Simulation summary

Compound & Space group & Theory & Result & measured \\
\hline
orthorhombic BiCa$_{2}$O$_{2}$Br$_{3}$ & No. 63 & PBE+D3 & magnetization M 0.00 μB/atom & - \\
trigonal PtS$_{2}$ (platinum disulphide) & No. 164 & HSE06+D3 & theoretical minimum direct energy gap 1.43 eV; D$_{calc}$ 8.41 g/cc; decomposition energy (negative if stable) -47 meV atom⁻¹ & density = 7.85 g/cm³ (hexagonal, 298 K) \\
trigonal InTl$_{3}$Ca$_{2}$ & No. 164 & DFT (r2SCAN) & atomic volume 27.8 Å3/atom & - \\
monoclinic Li$_{2}$MgGeO$_{4}$ (lithium magnesium germanate) & No. 12 & hybrid DFT (HSE06) & theoretical energy gap 5.43 eV & Li2MgGeO4 (orthorhombic Pmn2_1, Pmn21): band gap = 5.47 eV (powder, 300 K, diffuse reflectance spectroscopy) \\
rhombohedral NbAs$_{7}$O$_{13}$ & No. 160 & hybrid DFT (HSE06) & theoretical minimum direct energy gap 5.26 eV & - \\
monoclinic Se$_{2}$S$_{2}$Cl$_{2}$ & No. 15 & r2SCAN+D4 & magnetization M 0.00 μB/atom & - \\
tetragonal OsSrPH & No. 129 & r2SCAN+rVV10 & magnetization M 0.00 μB/atom & - \\
D022 TaPd3 & I4/mmm & r2SCAN, for the best-conducting or the mean polarisation & photon energy for an interband contribution of 1 to the imaginary permittivity (light polarized along the best-conducting direction or polarization-averaged) 0.49 eV & - \\